First-principles data

When MgPd2Sc3 (space group P4/mmm) is calculated with MS1, the calculated band gap is 0.0 eV. We ran DFT-PBEsol on CFO3Tl3 (space group P63/m) and found that its orientationally averaged electronic relative permittivity εr,∞ is 4.638 and its long-wavelength refractive index n∞ averaged over polarisation directions is 2.154. We ran r²SCAN+rVV10 on Ca2LaNi (space group P4mm) and found that its E_f is 0.0 eV/atom. We ran DFT-HSE06 on Cu3K2P2Rb (space group R-3m) and found that its calculated band gap is 2.1 eV. When BaNb2O6Sr (space group Fm-3m) is calculated with DFT-HSE06, the S-wave velocity of the polycrystalline material is 3.898 km/s and the Debye temperature ΘD from the average sound velocity is 546.2 K. We ran rVV10 on SSe7Sn3Ti (space group P3m1) and found that its E_f is -0.5 eV/atom. When BiTlF6 (space group R-3) (-1.2% biaxial strain in the (10-10) plane) is calculated with DFT-PBEsol, the static εr is 10. We ran PET-OMat-S (machine-learned potential) on Al2Pt (space group I4/mcm) and found that its E_f is -0.7 eV/atom. Experimentally, Al2Pt (Fm-3m) has a formation enthalpy of -252 kJ/mol (quoted from the de Boer and Pretorius compilations). We ran PET-MAD-S 1.6 (machine-learned potential) on RbSrRhF6 (space group P312) (remark: without LO-TO splitting) and found that its highest optical phonon frequency at Γ is 513 cm^-1. When AgCdCuGeS4 (space group I-4) is calculated with DFT-PBEsol, the lowest optical phonon frequency at Γ (imaginary shown as negative) is 44.01 cm^-1. When AuNiTe2 (space group R-3m) is calculated with DFT-r2SCAN, the density is 9.987 g/cm3, the mean distance to the closest neighbouring atom is 2.702 Å, the unit cell dimension a is 3.848 Å, the lattice constant c is 19.87 Å and the ⟨d⟩ from the Au site to its 6 NNs is 2.931 Å. When N4V3W (space group Pmm2) is calculated with DFT-r2SCAN, the λep is 0.131 and the electronic mean free path at T = 300 K is 16.41 nm. We ran PBEsol+DMFT on In3Ir2Mg3Ru (space group P-62m) and found that its highest long-lived on-site d-electron moment in the paramagnetic (PM) phase is 0.230 Bohr magnetons, its maximum instantaneous local moment of a d shell is 1.323 Bohr magnetons and its quasi-particle mass in units of the bare band mass is 1.104. When NiCuAl2 (space group R3m) is calculated with DFT-PBEsol, the compression modulus is 126 GPa. We ran mBJ on Cs2MgCdAs2 (space group P-4m2) and found that its electron band mass is 0.27 m_e. We ran DFT-r2SCAN on Mo3NiTa2 (space group R-3m) (remark: doubtful) and found that its electrical resistivity at 300 K is 79 micro-ohm cm.